| formula | space group | case | lab value | functional | remark | result |
|---|---|---|---|---|---|---|
| GaB2AsSb2 | P3m1 | Zn substituting for B (next to 3 As and 1 Sb), 1 in 8 | - | DFT-r2SCAN | - | substitution energy -2.0 eV |
| ordered Hf0.5Zr0.5SeTe | #10 | 2D form, 4 layers | - | DFT-PBE | - | work function 4.9 eV |
| LiOH | #129 | 2D form, 1 layer | - | SevenNet-l3i5+D3(BJ) (machine-learned potential) | - | cleavage energy 0.5 J/m² |
| TiIrSi | Pnma | (010) surface, 7.7 Å film | - | DFT (LDA) | - | work function 4.6 eV |
| trigonal Te(0001) surface | #152 | 4.0 Å film | Te (P3121): work function 4.95 eV | PBEsol+SOC | - | work function 4.2 eV |
| PbCdS2(100) surface | #31 | 5.8 Å film | - | DFT-PBEsol | - | surface energy 0.7 J/m² |
| ordered Sc0.4In0.2Al0.2Ga0.2N | #8 | - | - | r2SCAN+D3(BJ) | doubtful: it includes the strain energy of another functional's geometry | formation energy -1.2 eV per atom |
| thortveitite-type Cd2V2O7 | - | - | a = 7.088, b = 9.091, c = 4.963 Å (on the paper's own axes) | DFT-PBE | - | density 4.525 g/cm³; mean distance to the nearest neighbour 1.816 Å; lattice constant a 7.154 Å; lattice constant b 9.173 Å; lattice constant c 5.053 Å; mean distance from Cd to its 6 nearest neighbours 2.339 Å |
| MnMoO4(001) surface | #13 | 7.1 Å film | - | DFT (LDA) | not the ground state | mean distance to the nearest neighbour 1.842 Å; distance between the film's outermost nuclei 6.241 Å; shortest distance between two atoms 1.797 Å |
| Ti2CN(110) surface | #123 | 10.6 Å film | - | PET-OMat-S (machine-learned potential) | - | surface energy 1.3 J/m² |
| Bi4InSbTe9 | Cm | - | - | MACE-MPA-0+D3(BJ) (machine-learned potential) | - | lowest optical phonon at the zone centre (negative if imaginary) 37.11 cm⁻¹ |
| ZrTiSi2 | P21/m | Al substituting for Si (next to 2 Si, 3 Ti and 4 Zr), 12.5% Al | - | DFT-r2SCAN | - | lattice constant a 5.214 Å; lattice constant b 3.719 Å; lattice constant c 6.829 Å; mean distance from the doped site to its 9 nearest neighbours 2.700 Å; change in volume per atom 1.586 % |
| ordered TaAs0.5P0.5(010) surface | #44 | 5.1 Å film | - | DFT-PBE | - | mean distance to the nearest neighbour 2.503 Å; distance between the film's outermost nuclei 3.684 Å; shortest distance between two atoms 2.443 Å |
| Ta2NbN3(10-10) surface | #190 | 4.5 Å film | - | DFT-r2SCAN | doubtful: it includes the strain energy of another functional's geometry | surface energy 3.4 J/m² |
| La2Y2N3F3 | #6 | Sr_La center (next to 4 F and 3 N), 25% Sr | - | DFT-HSE06 | doubtful | net spin moment of the cell 0.500 μB; largest spin moment on one atom 0.093 μB |
| PtAgCuIn | #47 | Zn_Pt center, 25% Zn | - | WC | doubtful: the k-mesh, or the interpolation on it, may be too coarse | density of states within about 0.4 eV of the Fermi level 0.332 states/eV per atom |
| Hf3SeS5 | - | 2D form | - | DFT (LDA) | doubtful | electron affinity 6.0 eV |
| SnSi4C3Ge2 | P3m1 | - | - | GFN1-xTB (tight binding) | - | density of states within about 0.4 eV of the Fermi level 0.112 states/eV per atom |
| fluorite-type CoSi2(110) surface | - | 9.4 Å film | - | rev-vdW-DF2 | - | density of states within about 0.2 eV of the Fermi level 0.532 states/eV per atom |
| InP | - | slab cut parallel to the (10-10) plane, about 10 Å thick | - | DFT-PBE | - | lattice constant a 3.884 Å; lattice constant b 6.616 Å; mean distance to the nearest neighbour 2.753 Å; height between the outermost atoms 9.061 Å |
| FeGeNi4O8 | F-43m | - | - | DFT-PBEsol | not the ground state; doubtful: it includes the strain energy of another functional's geometry | energy of mixing from FeNi2O4 and GeNi2O4 in the Fd-3m structure 20.27 meV/atom |
| ordered Cd0.8Hg0.2S0.2Se0.8(11-20) surface | #160 | 8.6 Å film | - | DFT-PBEsol | - | mean distance to the nearest neighbour 2.559 Å; distance between the film's outermost nuclei 7.094 Å; shortest distance between two atoms 2.464 Å |
| TiMo7N8 | #156 | P_N center (site 2 of 4), 1 in 16 | - | DFT-r2SCAN | - | density of states within about 0.4 eV of the Fermi level 0.409 states/eV per atom |
| 3R-CuInO2(10-10) surface | - | 3.9 Å film | - | RPBE | doubtful: it includes the strain energy of another functional's geometry | surface energy 1.0 J/m² |